Simulation summary

- ZrBr4 (P2/c): r2SCAN+rVV10 mean atomic volume 32.1 Å³/atom
- ZnBe2Te3 (P31): r2SCAN+rVV10 mean atomic volume 24.2 Å³/atom
- AlGe4 (Cmcm), no spin: r²SCAN mean atomic volume 21.7 Å³/atom
- KAuTe (Pmma): r2SCAN+rVV10 mean atomic volume 32.8 Å³/atom; vs lab value: KAuTe (P63/mmc): volume 30.36 Å³/atom (diffraction)